First-principles data

LaIrH6 (space group R-3m) ((11-20) in-plane biaxial strain of +2.4%) was studied in r²SCAN+D3(BJ), where its volume equals 9.5 Å³/atom.

Within OFR2, SrAuIn2Ge (space group I4mm) is found to have a volume of 24.1 Å³/atom.

Ga3AlAs4 (space group Amm2) was studied in HISS, where its volume equals 22.5 Å³/atom.

Ta3V3N4 (space group P4mm) was studied in GGA-PBEsol, where its volume equals 10.7 Å³/atom.

Within GGA-PBEsol, YAgSeS (space group P3m1) (+0.5% biaxial strain in the (0001) plane) is found to have a volume of 23.8 Å³/atom.

Within WC, TiSiC2 (space group R3m) (+1% uniaxial strain along [0001]) is found to have a volume of 11.7 Å³/atom.

GaNbO4 (space group Pnc2) was studied in HISS, where its volume equals 10.4 Å³/atom. As measured, GaNbO4 (C2) has a volume of 12.59 Å³/atom (diffraction).

Within rVV10, HgSbP (space group Cm) (uniaxially strained by -1.6% along [010]) is found to have a volume of 29.3 Å³/atom.

Ti6Ga2C (space group P4/mmm) was studied in GGA-PBEsol, where its volume equals 14.7 Å³/atom.

LiSn2I5 (space group C2) (uniaxially strained by +1% along [100]) was studied in r²SCAN, where its volume equals 40.4 Å³/atom.

BaPtGa3 (space group I4mm) was studied in PET-OMAD-S (machine-learned potential), where its volume equals 21.4 Å³/atom.

Within PET-OMat-S (machine-learned potential), CaO2 (space group Immm) (at a pressure of 5 GPa) is found to have a volume of 12.5 Å³/atom.

Within DFT-LDA, ZrAl3 (space group R-3m) is found to have a volume of 16.4 Å³/atom. When ZrAl3 (I4/mmm) is measured, the volume is 17.34 Å³/atom (diffraction).

La4Se3SPo2 (space group Cm) was studied in r²SCAN, where its volume equals 33.3 Å³/atom.

Al3As2Sb (space group Imm2) was studied in PET-OMat-S (machine-learned potential), where its volume equals 25.6 Å³/atom.

H3SBr (space group R3m) (uniaxially strained by +3% along [1-100]) was studied in BEEF-vdW (remark: doubtful: it relaxed to a cell whose proportions differ from the given one's by over 8%), where its volume equals 17.9 Å³/atom.